Simulation summary

formula  space group  system  method  remark  result  lab value
Lu-Pd-Au compound LuPd$_3$Au  No. 2  -  r2SCAN-L  doubtful: it includes the strain energy of another functional's geometry  ΔE relative to the Cm configuration 11.55 meV per atom  -
tantalum zirconium tungsten carbide (Ta$_3$ZrW$_2$C$_3$)  No. 156  -  HSE06  -  average volume per atom 13.6 Å³ per atom  -
Nb-Pd compound Nb$_5$Pd$_2$  No. 139  -  PBEsol  -  average volume per atom 16.7 Å³ per atom  -
1T-HfSe2  P-3m1  +3% uniaxial strain along [1-100]  HSE06+D3  -  calculated energy band gap 1.16 eV  unstrained HfSe2 (P-3m1): band gap = 1.24 eV (300 K, transmittance and thermoreflectance)
silver copper oxide (Ag$_2$Cu$_2$O$_3$)  No. 141  at 9 GPa  PBEsol  doubtful  density of states within about 0.4 eV of the Fermi energy 0.425 states/eV per atom; maximum spin magnetic moment on a single atom 0.110 Bohr magnetons  -
cesium sodium zinc sulfide (CsNaZnS$_2$)  No. 15  +3% uniaxial strain along [100]  PBEsol  -  calculated E$_g$ (direct) 2.454 eV  -
C$_3$H$_{12}$GaN  No. 160  -  rVV10  -  average volume per atom 9.2 Å³ per atom  volume = 9.78 Å³/atom (150 K, diffraction)
MgZnAg$_4$Si$_2$S$_8$  No. 38  -  PBEsol  -  CBM effective mass 0.20 m0  -